Compound, Symmetry, System, Theory, Result, lab value
orthorhombic Al₄Co₂PtTi, #38, -, PBE, electronic density of states near the Fermi level (within about 0.4 eV) 0.678 states/eV per atom, -
SnSO, Pna21, -, PBE, formation energy -0.72 eV atom⁻¹, -
Y3InN4, Cmmm, "neutral O interstitial, 32-atom cell, from the pure elements", PBEsol, energy of formation -0.38 eV, -
tetragonal GeO₄Sn(100) surface, #113, thickness t = 6.9 Å, PBE0@PBE, ionisation energy 9.73 eV, -
PtSSe, P21/m, "neutral S vacancy, 24-atom cell, from the pure elements", PBE+D3(BJ), energy of formation 1.94 eV, -
C54 titanium disilicide(010) surface, -, thickness t = 10.2 Å, PBE, electronic density of states near the Fermi level (within about 0.2 eV) 0.532 states/eV per atom, -
KCaCO3F, P-6m2, "(11-20) surface, 12.9 Å film", LDA, ionisation energy 6.04 eV, -
cubic Al₄NP₃, #215, -, HSE06, theoretical largest eigenvalue gap in the neighborhood of the Fermi level 1.333 eV; theoretical occupied-unoccupied gap 1.333 eV, -
delafossite CuAlO2, R-3m, "neutral Cu-on-Al antisite, under +0.8% of biaxial strain in the (0001) plane, 28-atom cell", PBEsol+U+D3(BJ), total magnetic moment per cell 2 Bohr magnetons; largest atomic spin magnetic moment 0.793 Bohr magnetons, -
Ga4Se3S, P3m1, "Bi substituting for Se (site 1 of 3), under +2% of biaxial strain in the (0001) plane, 1 in 12", PBE+D3(BJ), lattice constant a 3.812 angstrom; c lattice constant 15.69 angstrom; ⟨d⟩ from the doped site to its 3 NNs 2.699 angstrom; change in cell volume per atom 0.906 %, -
rhombohedral AlCl₆Sc, #148, -, GW (G0W0 from PBE), theoretical E_gap 5.53 eV, -
tetradymite-type Sb₂SeTe₂, -, -, MACE-MPA-0+D3(BJ) (machine-learned potential), average volume per atom 29.8 A^3/atom, "volume = 30.32 Å³/atom (302 K, diffraction)"